We ran RPBE on cubic BaZrO₃ (#221) and found that its calculated E_g is 3.18 eV. When it is measured, the band gap is 5.1 eV (powder, UV-vis diffuse reflectance).
When LaAlO₃ (#74) (under biaxial strain of +1.2% in the (001) plane) is calculated with r2SCAN, the volume per atom is 11.1 A^3/atom. As measured, unstrained LaAlO3 (Pm-3m) has a volume of 11.11 Å³/atom (diffraction).
When ilmenite-type MnSnO₃ (#148) is calculated with LDA (remark: doubtful: the gap is so narrow that the bands may be crossed or inverted), the calculated E_g is 0.09 eV.
When TeMoO₆ (#99) is calculated with PBE (remark: doubtful: the gap is so narrow that the bands may be inverted), the hole effective mass (harmonic mean over directions) is 1.536 m_e.